First-principles data

Task: estimate the GFN1-xTB (tight binding) result for GaInPAs [#156] (+1.2% (0001) biaxial strain) (remark: without LO-TO splitting).
Answer: highest phonon wavenumber at q = 0 (without LO–TO splitting) 317 cm-1

Task: estimate the PBE result for Ni₃PtSiGe₃ [#6].
Answer: atomic volume 14.3 Å^3/atom

Task: estimate the r2SCAN result for ordered Hf₀.₂₅Zr₀.₇₅Se₂ [#115].
Answer: enthalpy of formation -1.27 eV atom⁻¹

Q: What does mBJ give for Zn₂Hg₂CdS₅ [#44] (-0.75% (010) biaxial strain)?
A: The electron effective mass m* is 0.23 mₑ.

Task: estimate the PBEsol result for orthorhombic FeB₄ (-1.5% (010) biaxial strain).
Answer: calculated bandgap 0.00 eV
Experimentally, unstrained FeB4 (Pnnm) has a band gap of 0 eV (a metal, no gap).

Q: What does PBE give for MgPd [#123]?
A: The atomic volume is 16.1 Å^3/atom.
In the lab, MgPd (Pm-3m) shows a volume of 15.78 Å³/atom (diffraction).

Task: estimate the LDA result for ordered Mg₀.₅Zn₀.₅O [#156] (under biaxial strain of +1.5% in the (0001) plane, other dimensions fixed).
Answer: minimum optical phonon frequency ω_min at the Γ point (imaginary modes negative) 137.0 cm-1 and one-third of the trace of the high-frequency dielectric tensor 3.768

Q: What does PBE give for PtAgCu2 [R-3m] (-0.8% uniaxial strain along [0001])?
A: The DOS near EF (about ±0.2 eV) is 0.375 states/eV per atom and the uniaxial stress σ (positive in tension) is -1.516 GPa.

Task: estimate the LAK result for LiAlS2 [R3m].
Answer: atomic volume 19.9 Å^3/atom

Q: What does PET-MAD-S 1.6 (machine-learned potential) give for Ir2GeSi [P21] (+1.5% biaxial strain in the (001) plane)?
A: The atomic volume is 14.2 Å^3/atom.

Task: estimate the MACE-MPA-0 (machine-learned potential) result for 2H-AlAuO₂.
Answer: enthalpy of formation -2.00 eV atom⁻¹

Task: estimate the GFN1-xTB (tight binding) result for ordered Ge₀.₉₃₇₅Si₀.₀₆₂₅ [#156] (+2.4% (0001) biaxial strain).
Answer: strain energy 11.55 meV per atom and mean in-plane stress σ∥ (positive = tensile) 3.026 GPa